Task: estimate the PET-MAD-S 1.6+D3(BJ) (machine-learned potential) result for NaYPoTe [R$\bar{3}$m].
Answer: average volume per atom 31.5 Å3/atom

Task: estimate the PET-OMat-S+D3(BJ) (machine-learned potential) result for Mg$_2$Cd$_3$S$_3$Te$_2$ [R3m] (+1.6% strain applied along the [11$\bar{2}$0] axis).
Answer: average volume per atom 27.9 Å3/atom

Task: estimate the TM result for Hf$_2$ZrTaSi$_2$ [Fmm2].
Answer: average volume per atom 17.7 Å3/atom

Q: What does DFT (r2SCAN) give for La$_3$SnO [Pm$\bar{3}$m] (under biaxial strain of -0.8% in the (001) plane)?
A: The average volume per atom is 25.6 Å3/atom.

Task: estimate the DFT (PBEsol) result for Sc2RuZn2 [I4/mmm].
Answer: average volume per atom 16.5 Å3/atom

Q: What does PET-OMAD-S (machine-learned potential) give for Sr2Au3Ga [Pmm2]?
A: The average volume per atom is 24.4 Å3/atom.

Q: What does hybrid DFT (HSE06) give for Al$_5$Sb$_3$As$_2$ [Cm] (under biaxial strain of +1.5% in the (001) plane)?
A: The average volume per atom is 27.1 Å3/atom.

Task: estimate the PBEsol+D3(BJ) result for LaSF [P-6m2].
Answer: average volume per atom 18.7 Å3/atom
In experiments on LaSF (P4/nmm), the volume is 19.09 Å³/atom (diffraction).

Task: estimate the PET-OMat-S (machine-learned potential) result for Ga$_2$B$_4$As$_3$Sb$_3$ [P3m1].
Answer: average volume per atom 19.3 Å3/atom

Q: What does DFT (r2SCAN) give for Sc$_2$P [P4/nmm]?
A: The average volume per atom is 18.5 Å3/atom.

Task: estimate the mBEEF result for WC-type HfS [P-6m2].
Answer: average volume per atom 16.7 Å3/atom

Task: estimate the vdW-DF2 result for NaTlS [P4/nmm].
Answer: average volume per atom 27.7 Å3/atom

Task: estimate the WC result for CsRbBr2 [P-6m2] (1 + 1 superlattice).
Answer: average volume per atom 43.3 Å3/atom

Q: What does GFN1-xTB (tight binding) give for zinc blende BeSe [F$\bar{4}$3m] (pressure: 5 GPa)?
A: The average volume per atom is 16.2 Å3/atom.

Q: What does hybrid DFT (HSE06) give for AuSnIn$_2$ [Pm] (remark: doubtful: it relaxed to a cell whose proportions differ from the given one's by over 8%)?
A: The average volume per atom is 25.0 Å3/atom.

Task: estimate the MACE-MPA-0 (machine-learned potential) result for Sc$_2$NO [R$\bar{3}$m].
Answer: average volume per atom 11.3 Å3/atom

Q: What does TPSS give for NbCoSi [P4/nmm]?
A: The average volume per atom is 13.3 Å3/atom.

Q: What does PET-OMat-S+D3(BJ) (machine-learned potential) give for SnPtS$_4$ [P$\bar{3}$m1]?
A: The average volume per atom is 19.8 Å3/atom.

Task: estimate the DFT (PBEsol) result for Cd$_2$GeSe$_4$ [I$\bar{4}$2m] (under biaxial strain of +2.4% in the (001) plane).
Answer: average volume per atom 28.0 Å3/atom

Q: What does MACE-MPA-0 (machine-learned potential) give for ZrCo$_2$P$_2$ [P$\bar{3}$m1] (+2% strain applied along the [11$\bar{2}$0] axis)?
A: The average volume per atom is 14.2 Å3/atom.

Q: What does DFT (PBEsol) give for InAlO$_3$ [Pmn2$_1$]?
A: The average volume per atom is 16.8 Å3/atom.

Task: estimate the rVV10 result for Sc$_2$Te$_2$S [R$\bar{3}$m].
Answer: average volume per atom 26.4 Å3/atom

Task: estimate the DFT (PBEsol) result for LaRhGe [P-6m2].
Answer: average volume per atom 21.5 Å3/atom

Q: What does SOGGA11 give for TiV2C2N [C2]?
A: The average volume per atom is 9.4 Å3/atom.

Q: What does DFT (PBEsol) give for Mg$_5$CdO$_6$ [P2/m]?
A: The average volume per atom is 10.0 Å3/atom.

Q: What does DFT (PBEsol) give for GaWCN [P3m1]?
A: The average volume per atom is 12.1 Å3/atom.

Q: What does DFT (r2SCAN) give for HfNb2N [P4/nmm]?
A: The average volume per atom is 15.1 Å3/atom.

Task: estimate the SevenNet-l3i5 (machine-learned potential) result for FeAl$_2$Si [P6$_3$/mmc].
Answer: average volume per atom 13.5 Å3/atom

Q: What does DFT (r2SCAN) give for AgAuSn8 [C222]?
A: The average volume per atom is 25.6 Å3/atom.

Q: What does DFT (PBEsol) give for SrCo2In2 [I4/mmm]?
A: The average volume per atom is 20.7 Å3/atom.

Task: estimate the EAM (force field) result for Au$_3$Ag$_2$ [C2/m] (pressure: 4 GPa).
Answer: average volume per atom 16.4 Å3/atom

Task: estimate the hybrid DFT (HSE06) result for CuCo$_5$ [P$\bar{6}$2m].
Answer: average volume per atom 11.6 Å3/atom